First-principles data

DFT-r2SCAN gives YHf2ZrN5 [Cmcm] a shear modulus of 128 GPa and a Young's modulus of 320 GPa.
DFT-r2SCAN gives BFe4Sb2 [I4/mcm, tetragonal] a shear modulus of 28 GPa and a Young's modulus of 75 GPa.
r²SCAN+rVV10 gives AsCsS5Se [Pmn2_1, orthorhombic] a shear modulus of 4 GPa and a Young's modulus of 10 GPa.
r²SCAN+D4 gives β-Al2Te3 [P21/c] a shear modulus of 10 GPa and a Young's modulus of 25 GPa.
DFT-r2SCAN gives Co2Mg3 [P4_132, cubic] a shear modulus of 33 GPa and a Young's modulus of 87 GPa.
DFT-r2SCAN predicts that AlNi4RuTe2 [I4/mmm, tetragonal] has a shear modulus of 22 GPa and a Young's modulus of 54 GPa.
DFT-PBEsol gives ErSnTe [P4/nmm, tetragonal] a shear modulus of 38 GPa and a Young's modulus of 94 GPa.
DFT-r2SCAN gives FeSi [C2/m, monoclinic] a shear modulus of 108 GPa and a Young's modulus of 267 GPa. Experiment gives FeSi (P213) a shear modulus of 116.5 GPa (ultrasonic interferometry with synchrotron X-rays) and a Young's modulus of 310 GPa.
DFT-r2SCAN gives C2CaN2Zr3 [R-3m, rhombohedral] a shear modulus of 151 GPa and a Young's modulus of 361 GPa.
DFT-r2SCAN predicts that B2MgO24Si10 [Cm, monoclinic] has a shear modulus of 21 GPa and a Young's modulus of 49 GPa.
r²SCAN+rVV10 gives BaClMgSb [R-3m, rhombohedral] a shear modulus of 21 GPa and a Young's modulus of 53 GPa.
r²SCAN+rVV10 predicts that Mg8N12P3Sb [Cm, monoclinic] has a shear modulus of 80 GPa and a Young's modulus of 204 GPa.
r²SCAN+U gives Ba4Cu3O10S [I-43m, cubic] a shear modulus of 43 GPa and a Young's modulus of 112 GPa.
DFT-r2SCAN gives Co2Rh [I4/mmm, tetragonal] a shear modulus of 87 GPa and a Young's modulus of 229 GPa.
r²SCAN+rVV10 predicts that Cu2CdGeTe2Se2 [C2] has a shear modulus of 23 GPa and a Young's modulus of 62 GPa.
r²SCAN+U+rVV10 gives Ni2O4Sn [Fd-3m, cubic] a shear modulus of 58 GPa and a Young's modulus of 158 GPa.